First-principles data

| crystal | space group | system | experiment | theory | remark | atomic volume [Å³ per atom] |
|---|---|---|---|---|---|---|
| LaLu2ScO6 | P3m1 | - | - | WC | - | 13.0 |
| GaAlAsSb | Pmm2 | - | - | PET-MAD-S 1.6 (machine-learned potential) | - | 25.9 |
| Sc2BiAlO6 | Cm | - | - | DFT-PBEsol | - | 11.6 |
| IrPdGe | P4/nmm | - | - | DFT (LDA) | - | 15.0 |
| AuFeMn2O6 | R3 | - | - | DFT-PBEsol | - | 10.3 |
| Fe2Cu2InAl | P-6m2 | external pressure of 10 GPa | - | PET-OMat-S (machine-learned potential) | - | 12.9 |
| LiF | - | uniaxially strained by -0.8% along [001] | unstrained LiF (Fm-3m): volume = 8.17 Å³/atom (diffraction) | PET-OMat-S (machine-learned potential) | - | 8.3 |
| KAsO3 | Fd-3m | external pressure of 4 GPa | KAsO3 (P21/c) at ambient pressure: volume = 17.39 Å³/atom (300 K, diffraction) | DFT-PBE | - | 12.4 |
| W4MoN5 | Cm | external pressure of 12 GPa | - | DFT-PBE | - | 10.0 |
| tetragonal HfO2 | - | external pressure of 3 GPa | HfO2 (P21/c) at ambient pressure: volume = 11.53 Å³/atom (diffraction) | DFT (LDA) | - | 10.4 |
| Ba2NiMoSe6 | Fm-3m | - | - | DFT-PBEsol | - | 23.8 |
| NbWS4 | P-6m2 | - | - | PBE+D3(BJ) | - | 18.0 |
| Ti2Nb3C2N3 | R3m | external pressure of 6 GPa | - | DFT-r2SCAN | - | 10.3 |
| CuIr | P-6m2 | - | - | DFT-PBEsol | - | 13.0 |
| rock-salt ZnTe | Fm-3m | - | ZnTe (F-43m): volume = 28.08 Å³/atom (diffraction) | DFT-PBEsol | - | 22.6 |
| GaN | - | - | volume = 11.52 Å³/atom (diffraction) | DFT (LDA) | - | 11.2 |
| B2S2Te | I41md | - | - | PET-OMat-S (machine-learned potential) | - | 17.1 |
| Pt3SSe5 | P3m1 | - | - | PBE+D3(BJ) | - | 19.3 |
| Cd2AsF | R3m | external pressure of 2 GPa | - | MACE-MPA-0 (machine-learned potential) | doubtful: it relaxed to a cell whose proportions differ from the given one's by over 8% | 21.3 |
| Zn3InAlO6 | R3m | - | - | DFT-PBEsol | - | 11.9 |
| MgCd3S4 | Amm2 | - | - | PET-MAD-S 1.6 (machine-learned potential) | - | 24.7 |
| cubic perovskite SrCoO3 | - | (111) in-plane biaxial strain of +2% | unstrained SrCoO3 (Pm-3m): volume = 11.23 Å³/atom (diffraction) | SevenNet-l3i5 (machine-learned potential) | - | 11.8 |
| Nb3Si | Pm-3m | - | volume = 18.79 Å³/atom (diffraction) | DFT-r2SCAN | - | 16.7 |
| HfTiV2S8 | Cmm2 | - | - | DFT-r2SCAN | - | 19.6 |